Simulation summary

crystal; space group; system; theory; volume [Å³/atom]; experimental value
YIn3N4; No. 47; -; DFT-PBEsol; 13.0; -
Lu2SiO5; P21/c; -2.25% biaxial strain in the (001) plane; PET-OMat-S (machine-learned potential); 12.1; unstrained Lu2SiO5 (P21/c): volume = 12.04 Å³/atom (diffraction)
Cd4S3Se; No. 38; [010] axis strained uniaxially by +1.5%; PET-OMat-S (machine-learned potential); 27.2; -
barium silicide; No. 191; under 0.5 GPa pressure; DFT-PBEsol; 23.9; BaSi2 (P6/mmm) at ambient pressure: volume = 26.87 Å³/atom (diffraction)
K2TaNbO6; P4/mmm; -; DFT (r2SCAN); 12.8; -
Sn3SiC4; No. 215; -0.8% equibiaxial strain in (001); PBE+D3; 14.6; -
ZrW2TiSi4; No. 25; under 4 GPa pressure; DFT-PBE; 15.4; -
Cd5S4Se; No. 71; -; DFT-PBE; 21.4; -